Computed values

optB88-vdW predicts that SiSn (P3m1) has an average volume per atom of 27.8 Å^3/atom.

vdW-DF2 gives C1 Si1 (P63/mmc, no. 194) (at a pressure of 4 GPa) an average volume per atom of 14.7 Å^3/atom. When C1 Si1 (24-layer polytype, R3m) at ambient pressure is measured, the volume is 10.37 Å³/atom (diffraction).

DFT (PBE) gives beta-quartz SiO2 (-1.5% isotropic strain within the (11-20) plane) an average volume per atom of 14.0 Å^3/atom. Experimentally, unstrained SiO2 (P6222) has a volume of 13.23 Å³/atom (diffraction).

PBE+D3(BJ) gives Al1 B3 N4 (Pmm2, no. 25) (at a pressure of 2 GPa) an a of 2.631 Å, a unit-cell edge length b of 6.321 Å, a lattice constant c of 4.697 Å, a calculated density of 2.454 g/cm³, an average nearest-neighbor distance of 1.496 Å and a shortest B–neighbor distance in the first coordination shell of 1.363 Å.

DFT (PBEsol) predicts that Zr4WC5 (R-3m) (-1% biaxial strain in the (0001) plane) has an average DOS within approximately ±0.2 eV of the Fermi level of 0.237 states/eV per atom, a ΔE vs. the undeformed cell of 4.002 meV per atom and a mean in-plane stress σ∥ (positive = tensile) of -5.354 GPa.

DFT-LDA gives La2 O6 Ru1 Ti1 (Fm-3m, no. 225) (at a pressure of 10 GPa) an a of 7.655 Å, a calculated density of 7.741 g/cm³, an average nearest-neighbor distance of 2.052 Å, a shortest Ti–neighbor distance in the first coordination shell of 1.880 Å, a distance from titanium to the furthest atom in its first coordination sphere of 1.880 Å and a ΔV/V of -3.919 %.

r2SCAN meta-GGA gives Ge2 Mg1 O6 Zn1 (C2/c, no. 15) a CBM effective mass of 0.33 m₀.

DFT-LDA predicts that O6 Pb2 Ti1 Zr1 (P4/mmm, no. 123) has a calculated Eg (direct) of 1.597 eV.

DFT-LDA predicts that C3 Ge1 Pb4 (P-4m2, no. 115) (at a pressure of 6 GPa) has an average DOS within approximately ±0.2 eV of the Fermi level of 0.121 states/eV per atom.

DFT (PBEsol) predicts that TiWIrCu (P4mm) has a calculated density of 14.30 g/cm³, an average nearest-neighbor distance of 2.581 Å, an a of 3.062 Å, a lattice constant c of 6.035 Å and a mean Ir-site bond distance (CN = 14) of 2.794 Å.

DFT-LDA predicts that Br1 Cu2 N2 Nb1 (P-6m2, no. 187) has an a of 3.079 Å, a lattice constant c of 9.137 Å, a calculated density of 7.258 g/cm³, an average nearest-neighbor distance of 2.101 Å, a shortest Br–neighbor distance in the first coordination shell of 2.368 Å and a distance from bromine to the furthest atom in its first coordination sphere of 2.368 Å.

MACE-MPA-0 (machine-learned potential) predicts that ScNbO4 (Cmmm) (on the lattice of GaNbO4) has a lowest optical phonon frequency at Γ (imaginary shown as negative) of -56.28 cm⁻¹.

DFT (PBEsol) gives Ge1 O4 Si1 (C2221, no. 20) (+2% strain applied along the [001] axis) a static dielectric constant ε0 of 4.8.

PW91 gives Mg1 O4 Zn3 (Cm, no. 8) (+3% isotropic strain within the (001) plane) a reciprocal of the direction-averaged inverse hole effective mass of 0.599 m₀, a ΔE vs. the undeformed cell of 11.42 meV per atom and a mean in-plane stress σ∥ (positive = tensile) of 4.840 GPa.

PET-OMat-S (machine-learned potential) predicts that Ni1 Sn2 Zn1 (P-3m1, no. 164) has a C44 of 32.52 GPa, a Voigt-Reuss-Hill Poisson ratio ν_VRH of 0.317, a speed of sound (longitudinal, polycrystalline) of 3.900 km s⁻¹, a S-wave velocity of the polycrystalline material of 2.018 km s⁻¹ and a Debye temperature (elastic) of 248.9 K.

DFT (PBEsol) gives O8 Ti3 Zr1 (C222, no. 21) (-1.2% isotropic strain within the (100) plane) a distance from oxygen to the furthest atom in its first coordination sphere of 2.103 Å and a relative change in the (100) interplanar spacing of 1.384 %.